First-principles data

DFT-PBE gives Mn12V2P7 [P-6] a V/N of 11.9 Å^3/atom.
DFT-PBE predicts that In3AlSb4 [P-43m] has a V/N of 34.8 Å^3/atom.
Experimentally, VC (Fm-3m) has a volume of 9.14 Å³/atom (diffraction). DFT-PBE gives rock-salt VC [Fm-3m] a V/N of 9.0 Å^3/atom.
MACE-MPA-0 (machine-learned potential) predicts that Al2InScN4 [I-4] (+2% biaxial strain in the (001) plane) has a V/N of 12.8 Å^3/atom.
Experiment gives RuSrO3 (Pnma) a volume of 12.08 Å³/atom (diffraction). CHGNet 0.3.0 (machine-learned potential) gives cubic RuSrO3 [Pm-3m] a V/N of 12.6 Å^3/atom.
DFT-PBE gives HgCdSe2 [P3m1] (+2.4% uniaxial strain along [1-100]) a V/N of 30.6 Å^3/atom.
MACE-MPA-0 (machine-learned potential) predicts that NbTaK2O6 [Fm-3m] has a V/N of 13.2 Å^3/atom.
rigid-ion Morse (force field) gives ZnMgO2 [Cm] a V/N of 11.9 Å^3/atom.
DFT-PBE predicts that Cd3CTe [Pmmm] has a V/N of 23.4 Å^3/atom.
SevenNet-l3i5 (machine-learned potential) predicts that Sn2Cd2S3Te [Pmmm] has a V/N of 24.5 Å^3/atom.
Measurements on unstrained GdVO4 (I41/amd) find a volume of 13.63 Å³/atom (diffraction). DFT-PBE predicts that GdVO4 [I41/amd] (-2% biaxial strain in the (001) plane) has a V/N of 13.7 Å^3/atom.
In experiments on CdS (F-43m), the volume is 24.81 Å³/atom (diffraction). BLYP predicts that cubic CdS [F-43m] has a V/N of 27.6 Å^3/atom.
PBE+D3(BJ) gives Mo4S3Se3Te2 [P3m1] (+1.6% biaxial strain in the (0001) plane) a V/N of 20.2 Å^3/atom.
In the lab, ZrPbO3 (Pbam) shows a volume of 14.27 Å³/atom (100 K, diffraction). SevenNet-l3i5 (machine-learned potential) predicts that ZrPbO3 [Pnma] has a V/N of 14.6 Å^3/atom.
Experimentally, LaNiO3 (R-3c) has a volume of 11.25 Å³/atom (diffraction). DFT-r2SCAN predicts that LaNiO3 [R-3c] (remark: doubtful) has a V/N of 11.3 Å^3/atom.
MACE-MPA-0 (machine-learned potential) gives TaTiGe2 [Pmm2] (+2% biaxial strain in the (100) plane) a V/N of 16.6 Å^3/atom.
revTPSS predicts that Cd3Se2Te [Immm] has a V/N of 24.5 Å^3/atom.
EAM (force field) predicts that CuCo3WTa [R3m] (-0.5% biaxial strain in the (0001) plane) has a V/N of 12.9 Å^3/atom.
MEAM (force field) gives Ni3CoFe2Mn2 [P4mm] (+1.5% biaxial strain in the (001) plane) a V/N of 11.7 Å^3/atom.
SevenNet-0 (machine-learned potential) predicts that CrAgRb2F6 [Fm-3m] (-2% uniaxial strain along [110]) has a V/N of 17.0 Å^3/atom.
PET-OMat-S (machine-learned potential) predicts that SnSi3 [P3m1] (at 1.5 GPa) has a V/N of 23.2 Å^3/atom.
EAM (force field) predicts that W2Ta [Fmmm] (+2% uniaxial strain along [100]) has a V/N of 16.6 Å^3/atom.
MEAM (force field) predicts that Ni3Co3Fe2 [P-4m2] has a V/N of 11.3 Å^3/atom.
In the lab, unstrained AlTi3 (P63/mmc) shows a volume of 16.72 Å³/atom (300 K, diffraction). EAM (force field) gives AlTi3 [P63/mmc] (+1% uniaxial strain along [0001]) a V/N of 17.3 Å^3/atom.
DFT-r2SCAN predicts that Fe2Mn [P-3m1] (-3% biaxial strain in the (0001) plane) has a V/N of 9.7 Å^3/atom.
Experiment gives unstrained WSe2 (P63/mmc) a volume of 20.26 Å³/atom (diffraction). PET-MAD-S 1.6+D3(BJ) (machine-learned potential) predicts that 2H-WSe2 [P63/mmc] (+3% biaxial strain in the (0001) plane) has a V/N of 21.9 Å^3/atom.
Experimentally, NiWO4 (P2/c) has a volume of 10.65 Å³/atom (diffraction). DFT-PBE gives NiWO4 [P2/c] (no spin) a V/N of 10.6 Å^3/atom.
SevenNet-0+D3(BJ) (machine-learned potential) gives Sc5AlN6 [C2/m] a V/N of 10.7 Å^3/atom.
DFT-PBEsol predicts that CsCl-type AlPt has a V/N of 14.3 Å^3/atom.
DFT-PBEsol gives BiVK2O6 [P4/mmm] (at 4 GPa) a V/N of 12.6 Å^3/atom.
As measured, unstrained Sb2Te3 (R-3m) has a volume of 31.24 Å³/atom (diffraction). PBE+D3(BJ) gives Sb2Te3 [Pnma] (+1.2% uniaxial strain along [001]) a V/N of 31.7 Å^3/atom.
SevenNet-0 (machine-learned potential) predicts that GeHfO3 [I4/m] has a V/N of 16.9 Å^3/atom.